Simulation summary

Within DFT (PBEsol), InGa3As4 (Amm2) is found to have an atomic volume of 24 A^3/atom.
Hf5C5O2 (C2/m) was studied in DFT (PBE), where its E_form equals -1.3 eV/atom.
Within GFN1-xTB (tight binding), SnGeSi4 (P-1) (-1.5% uniaxial strain along [010], other dimensions held) is found to have a strain energy of 2.382 meV/atom and an axial stress under uniaxial loading (tensile positive) of -2.160 GPa.
Within GW (G₀W₀@PBE), rutile MgF2 (P42/mnm) (-3.6% biaxial strain in the (001) plane) is found to have a calculated lowest direct bandgap of 11.64 eV. Measurements on unstrained MgF2 (P42/mnm) find an optical gap of 11.8 eV (single crystal).
Within DFT-LDA, a 2D sheet of ZrSnSe4 is found to have an electron work function of 6.0 eV.
Ca2TiTaO6 (P4/mmm) was studied in MACE-MPA-0 (machine-learned potential), where its E_form equals -3.1 eV/atom.
frankdicksonite (barium fluoride) was studied in hybrid DFT (HSE06), where its calculated lowest direct bandgap equals 8.607 eV. As measured, it has a smallest direct gap of 11.0 eV (far-UV reflectance).
LuCoSi (Pnma) was studied in DFT (PBE), where its largest local spin magnetic moment μ_spin equals 0.000 μ_B.
V3IrPd2 (Pmma) was studied in DFT (PBE), where its magnetic moment per atom equals 0.0 μ_B/atom.
VZrC2 (R-3m) was studied in DFT-LDA, where its density of states within about 0.2 eV of the Fermi energy equals 0.457 states/eV per atom and its mean magnitude of the group velocity on the Fermi surface equals 3.912 10⁵ m/s.
Within HSE03, BaSrPt2O6 (P-6m2) (at 2.5 GPa) is found to have a calculated lowest direct bandgap of 3.462 eV.
barium iron niobate (P4/mmm) was studied in DFT (PBEsol) (remark: not the ground state), where its density of states within about 0.2 eV of the Fermi energy equals 0.261 states/eV per atom, its near-E_F spin polarization equals -42.75 % and its largest local spin magnetic moment μ_spin equals 3.314 μ_B.
LiNiP2O7 (C2) (+1.6% biaxial strain in the (100) plane) was studied in DFT (PBEsol), where its density of states within about 0.4 eV of the Fermi energy equals 0.257 states/eV per atom, its near-E_F spin polarization equals 53.19 %, its largest local spin magnetic moment μ_spin equals 0.840 μ_B, its strain energy equals 3.454 meV/atom and its mean in-plane stress σ_∥ (positive = tensile) equals 3.332 GPa.
Within PBE+D3(BJ), NaGaS2 (P-6m2) is found to have a density of 2.721 g/cm³, an average nearest-neighbor distance of 2.465 Å, a length of lattice vector a of 3.657 Å, a c lattice constant of 16.53 Å and a mean Na-site bond distance (CN = 4) of 2.785 Å.
Within DFT (PBEsol), TiMnO4 (Cmmm) is found to have an E_form of -2.4 eV/atom.
Within PBE0@PBE, NaBiHf2O6 (P4/mmm) (at 5 GPa) is found to have a calculated lowest direct bandgap of 4.894 eV.